Simulation summary

* α-cristobalite germanium dioxide: r2SCAN+rVV10 volume 14 Å³ per atom [experimental value: GeO2 (P42/mnm): volume 9.26 Å³/atom (diffraction)]
* SnCd2Te3 (Ama2): DFT-r2SCAN (remark: without LO-TO splitting) highest zone-center phonon frequency 116 cm⁻¹
* germanium carbide (R-3m), ε_biax = -1.5% in the (0001) plane: PET-OMat-S (machine-learned potential) volume 12 Å³ per atom
* ordered ZrS0.5Se0.5Te (P3m1), (0001) in-plane biaxial strain of -3%, no out-of-plane cell relaxation: rMGGAC density of states within about 0.2 eV of the Fermi level 0.175 states/eV per atom